Benchmark for C10H8BiCl3N2 (P-1)

Volume. In the lab it is 13.24 Å³/atom (100 K, diffraction). Calculations give 12.97 Å³/atom with r²SCAN+rVV10.